r²SCAN+rVV10 gives Sr5PtAg2 (space group P-1) a density of states N(E) averaged over approximately EF ± 0.4 eV of 0.560 states/eV per atom.
DFT (r2SCAN) predicts that a (100)-oriented surface of La3Al2Sn2 (space group Immm, no. 71) (8.8 Å film) has an average nearest-neighbour interatomic distance of 2.958 Å, a film thickness (nucleus to nucleus) of 7.029 Å and a minimum distance between any two atoms of 2.591 Å.
r²SCAN+D3(BJ) gives the Pb_As defect (site 1 of 4) in anorpiment (arsenious sulfide) (space group P-1, no. 2) (1 in 16) (remark: doubtful) a net spin magnetization integrated over the cell of 0.498 Bohr magnetons and a maximum site-projected spin moment of 0.058 Bohr magnetons.
DFT (r2SCAN) predicts that β-niobium hemicarbide (space group P-31m, no. 162) has a density of states N(E) averaged over approximately EF ± 0.4 eV of 0.447 states/eV per atom.
HISS predicts that orthorhombic magnesium germanium nitride (space group Pna2_1, no. 33) has a calculated maximum bandgap in the neighbourhood of the Fermi energy of 5.229 eV and a calculated HOMO-LUMO gap of 5.229 eV. Experiment gives MgGeN2 (Pna21) a band gap of 4.28 eV (film, optical transmittance).
DFT (LDA) predicts that the Cu_i^{×} defect in NbWS2Se2 (space group Cm, no. 8) (24-atom cell, from the pure elements) (remark: doubtful: it includes the strain energy of another functional's geometry) has a formation energy E_f of -0.21 eV.
HSE06+D3(BJ) predicts that a sheet of Nb3TeCl7 (space group P-3m1) (2 layers) has an ionisation energy of 5.73 eV.
hybrid DFT (HSE06) gives the Zn_Pt defect in PtPdAgGa (space group P4mm, no. 99) (10% Zn) a density of states N(E) averaged over approximately EF ± 0.4 eV of 0.250 states/eV per atom.
DFT (r2SCAN) gives the K_Ba defect in Ba3Ga3Si2NbO14 (space group P321, no. 150) (1 in 6) a unit-cell edge length a of 8.566 Å, a c of 5.188 Å, a ⟨dNN⟩ (dopant site, 8-fold coordination) of 2.898 Å and a ΔV/V (per-atom volumes) of 0.594 %.
DFT (PBEsol) predicts that Hg2ZnSTe2 (space group Cm, no. 8) has a formation energy per atom of -0.23 eV/atom.
vdW-DF-cx predicts that the Sn_Ge defect in kesterite Ag2ZnGeSe4 (1 in 5) (remark: doubtful: it includes the strain energy of another functional's geometry) has a substitutional energy of -0.27 eV.
DFT (r2SCAN) predicts that a neutral Zr vacancy (site 2 of 2) in Zr4AuSnC2 (space group P-6m2) (32-atom cell) has a density of states N(E) averaged over approximately EF ± 0.4 eV of 0.470 states/eV per atom.
hybrid DFT (HSE06) gives Zr substituting for Hf (11-fold site) in Hf6CoP2 (space group P31m) (1 in 36) a density of states N(E) averaged over approximately EF ± 0.4 eV of 0.473 states/eV per atom.
v2-sregTM gives a (110)-oriented surface of Ta4Ru3Al (space group P4/mmm, no. 123) (10.6 Å film) a density of states N(E) averaged over approximately EF ± 0.2 eV of 0.569 states/eV per atom.
hybrid DFT (HSE06) predicts that the Si_Al defect in K2AlH5 (space group P4/mmm, no. 123) (1 in 4) has a calculated maximum bandgap in the neighbourhood of the Fermi energy of 2.627 eV and a calculated HOMO-LUMO gap of 0.000 eV.
HSE06+D3(BJ) gives a sheet of NbWMoSe6 (space group Cm, no. 8) (2 layers) a work function of 5.59 eV.
optPBE-vdW gives RbLi2F3 (space group I4/mmm, no. 139) a calculated electronic band gap of 7.32 eV.
HSE06+D3 gives a sheet of Cu2TeCl6 (space group R-3, no. 148) (2 layers) an electron affinity of 3.96 eV.
hybrid DFT (HSE06) predicts that the (001) surface of Ra2PdO3 (space group Immm) (20.2 Å film) has a calculated electronic band gap of 1.53 eV.
DFT (PBEsol) gives the V_Hg^{×} defect in Hg2WO4 (mercury(I) tungstate) (space group C2/c, no. 15) (28-atom cell) (remark: doubtful: a reported test of magnetic order or of stability may not show what is said of it) a maximum host-atom displacement of 1.790 Å.
r²SCAN+rVV10 gives Re substituting for Al (4-fold site) in Ca2Al2O5 (space group Ima2) (1 in 8) a net spin magnetization integrated over the cell of 2 Bohr magnetons and a maximum site-projected spin moment of 0.898 Bohr magnetons.
DFT (r2SCAN) gives Sc3Zr3FeBi2 (space group P-62m, no. 189) (remark: doubtful: the cells may differ in a second way, such as a distortion that only some of them made, so their differences needn't come from the stated change) a density of states N(E) averaged over approximately EF ± 0.4 eV of 1.106 states/eV per atom.
DFT (r2SCAN) predicts that an indium atom occupying a terbium lattice site in Ba2TbSbO6 (space group Fm-3m, #225) (substituted fraction x = 1/4) has a calculated maximum bandgap in the neighbourhood of the Fermi energy of 2.733 eV and a calculated HOMO-LUMO gap of 0.728 eV.
DFT (LDA) gives Mn substituting for Ta (site 1 of 2) in TiTaC2 (space group R-3m) (25% Mn) a density of states N(E) averaged over approximately EF ± 0.4 eV of 0.299 states/eV per atom, a spin polarization near the Fermi level of -9.29 %, a net spin magnetization integrated over the cell of 1.937 Bohr magnetons and a maximum site-projected spin moment of 1.877 Bohr magnetons.
hybrid DFT (HSE06) predicts that a (10-10)-oriented surface of CaMg6Y2 (space group P6/mmm, no. 191) (15.6 Å film) has a calculated electronic band gap of 0.00 eV.
TM gives SrMg5 (space group P6/mmm, no. 191) a density of states N(E) averaged over approximately EF ± 0.4 eV of 0.590 states/eV per atom.
r²SCAN+rVV10 gives Nb6NiCu (space group I4/mmm, no. 139) a calculated electronic band gap of 0.00 eV.
r²SCAN+rVV10 predicts that FeCo4Ni7 (space group P-1, no. 2) has a density of states N(E) averaged over approximately EF ± 0.4 eV of 0.833 states/eV per atom, a spin polarization near the Fermi level of -67.42 % and a maximum site-projected spin moment of 3.080 Bohr magnetons.
r²SCAN+rVV10 predicts that a (110)-oriented surface of Mo2RhNi (space group Pmmm, no. 47) (8.8 Å film) has a work function of 5.01 eV.
DFT (PBEsol) gives a (100)-oriented surface of LiCdPSe4 (space group I-4, no. 82) (6.2 Å film) an ionisation energy of 5.89 eV.
GW (G0W0 from r²SCAN) gives the P_Te defect in Y2Se2Te (space group Immm, no. 71) (1 in 7) (remark: doubtful) a calculated maximum bandgap in the neighbourhood of the Fermi energy of 1.343 eV.
HSE12 gives a (100)-oriented surface of NaNiO2 (sodium nickel dioxide) (space group Pmmn, no. 59) (7.0 Å film) a magnetic moment of 0.45 μB/atom.